First-principles data

HSE06 with spin-orbit coupling where it matters, averaged at 300 K, over all directions run on InMg4SbTe4 in Imm2, carriers: holes finished: mean hole mass in HSE06 = 0.52 mₑ
HSE06 with spin-orbit coupling where it matters, averaged at 300 K, over all directions run on magnesium hafnium nitride (MgHfN2) in R-3m finished: mean hole mass in HSE06 = 0.78 mₑ
HSE06 with spin-orbit coupling where it matters, averaged at 300 K, over all directions run on Al4As5InTeZn in Pmn2_1 finished: mean hole mass in HSE06 = 0.46 mₑ
HSE06 with spin-orbit coupling where it matters, averaged at 300 K, over all directions run on CH3NH3TlGe2Cl6 in P1, carriers: holes finished: mean hole mass in HSE06 = 0.55 mₑ
HSE06 with spin-orbit coupling where it matters, averaged at 300 K, over all directions run on MgZnAl2GeTe3 in Pc, carriers: holes finished: mean hole mass in HSE06 = 0.39 mₑ
HSE06 with spin-orbit coupling where it matters, averaged at 300 K, over all directions run on aluminum selenide (Al2Se3) in Cc, carriers: holes finished: mean hole mass in HSE06 = 1.49 mₑ
HSE06 with spin-orbit coupling where it matters, averaged at 300 K run on α-P2Zn, carriers: holes finished: mean hole mass in HSE06 = 0.62 mₑ; vs expt.: P2Zn (P21/c): hole mass = 4.27 m_e (along a, exciton reflectivity and transmission spectra)
HSE06 with spin-orbit coupling where it matters, averaged at 300 K, over all directions run on beryllium tungsten nitride (Be3WN4) in P-43m finished: mean hole mass in HSE06 = 0.91 mₑ
HSE06 with spin-orbit coupling where it matters, averaged at 300 K, over all directions run on beta-InS2Tl, carriers: holes finished: mean hole mass in HSE06 = 0.42 mₑ
HSE06 with spin-orbit coupling where it matters, averaged at 300 K, over all directions run on AgAlSe4Si in I-4 finished: mean hole mass in HSE06 = 1.54 mₑ
HSE06 with spin-orbit coupling where it matters, averaged at 300 K, over all directions run on AgBrH2Si2 in P2_1/m finished: mean hole mass in HSE06 = 1.34 mₑ
HSE06 with spin-orbit coupling where it matters, averaged at 300 K, over all directions run on barium lead sulfide (BaPbS2) in P2_1/c finished: mean hole mass in HSE06 = 0.53 mₑ
HSE06 with spin-orbit coupling where it matters, averaged at 300 K, over all directions run on MgBe2Se3 in Imm2 finished: mean hole mass in HSE06 = 0.62 mₑ
HSE06 with spin-orbit coupling where it matters, averaged at 300 K, over all directions run on CdS3SeZn3 in Cm, carriers: holes finished: mean hole mass in HSE06 = 0.73 mₑ
HSE06 with spin-orbit coupling where it matters, averaged at 300 K, over all directions run on magnesium zinc beryllium telluride (MgZnBe2Te4) in I-4 finished: mean hole mass in HSE06 = 0.51 mₑ
HSE06 with spin-orbit coupling where it matters, averaged at 300 K, over all directions run on Al3Cu3P8Se4Si5 in I-4, carriers: holes finished: mean hole mass in HSE06 = 0.87 mₑ
HSE06 with spin-orbit coupling where it matters, averaged at 300 K, over all directions run on yttrium indium telluride (YInTe2) in R-3m, carriers: both finished: mean hole mass in HSE06 = 0.16 mₑ
HSE06 with spin-orbit coupling where it matters, averaged at 300 K, over all directions run on IrS2 in Pnma finished: mean hole mass in HSE06 = 1.60 mₑ
HSE06 with spin-orbit coupling where it matters, averaged at 300 K, over all directions run on Mg3AsP in P3m1 finished: mean hole mass in HSE06 = 0.35 mₑ
HSE06 with spin-orbit coupling where it matters, averaged at 300 K, over all directions run on Be3MgSe3Te in Pmn2_1, carriers: holes finished: mean hole mass in HSE06 = 0.62 mₑ
HSE06 with spin-orbit coupling where it matters, averaged at 300 K, over all directions run on cadmium zinc beryllium telluride (CdZnBe2Te4) in I-4 finished: mean hole mass in HSE06 = 0.46 mₑ
HSE06 with spin-orbit coupling where it matters, averaged at 300 K, over all directions run on thulium silver sulfide (TmAgS2) in Pnma (remark: without spin-orbit coupling) finished: mean hole mass in HSE06 = 0.76 mₑ
HSE06 with spin-orbit coupling where it matters, averaged at 300 K, over all directions run on CdBeSe2 in Cc finished: mean hole mass in HSE06 = 0.73 mₑ
HSE06 with spin-orbit coupling where it matters, averaged at 300 K, over all directions run on AsGa3S3 in Pc, carriers: holes finished: mean hole mass in HSE06 = 0.95 mₑ
HSE06 with spin-orbit coupling where it matters, averaged at 300 K run on AlCNSi in Pmn2_1, carriers: holes finished: mean hole mass in HSE06 = 0.61 mₑ
HSE06 with spin-orbit coupling where it matters, averaged at 300 K, over all directions run on BeAl4P4Se in Pmn21, carriers: holes finished: mean hole mass in HSE06 = 0.60 mₑ
HSE06 with spin-orbit coupling where it matters, averaged at 300 K, over all directions run on AgAlBeTe4Zn in Pc, carriers: holes finished: mean hole mass in HSE06 = 0.52 mₑ